Calculated properties

r2SCAN+rVV10 run on vacancy-ordered double perovskite PtCs₂I₆ finished: calculated smallest direct gap = 0.598 eV; vs measured: optical gap = 1.3 eV (powder, UV-vis-NIR with integrating sphere)
PBE run on RuHf₃N₂ (Cc) finished: volume = 14.2 Å³/atom
PBE run on InScYN₃ (I4mm), ε_biax = -3% in the (100) plane, all other strains zero finished: calculated smallest direct gap = 0.537 eV
rev-vdW-DF2 run on GeS (Cmcm) finished: volume = 20.2 Å³/atom; vs measured: GeS (Pnma): volume = 20.54 Å³/atom (diffraction)
PBEsol run on H2ZnSO5 (P-1), -2.4% biaxial strain in the (100) plane finished: volume = 9.4 Å³/atom; vs measured: unstrained H2ZnSO5 (C2/c): volume = 9.83 Å³/atom (diffraction)
EAM (force field) run on hcp Pd, relaxed from hcp finished: bulk modulus = 192 GPa; vs measured: Pd (Fm-3m): bulk modulus = 180.8 GPa (298 K, isothermal)
PBE run on ZrBa₂Te₄ (I4/mmm), ε_biax = -2.4% in the (001) plane, all other strains zero (remark: doubtful) finished: density of states within about 0.2 eV of the Fermi level = 0.100 states/eV per atom
r2SCAN run on Nb₂MgBa₃O₉ (P3̄m1), pressure: 7.5 GPa finished: lattice constant a = 5.692 Å, lattice constant c = 6.987 Å, density = 6.489 g/cm³, mean distance to the nearest neighbour = 2.140 Å, shortest distance from O to its first shell of neighbours = 1.913 Å, longest distance from O to its first shell of neighbours = 2.067 Å; vs measured: Nb2MgBa3O9 (hexagonal perovskite, P-3m1) at ambient pressure: a = 5.77, c = 7.08 Å (ceramic, X-ray diffraction); Nb2MgBa3O9 (perovskite, P-3m1) at ambient pressure: density = 6.211 g/cm³ (theoretical density from lattice constants)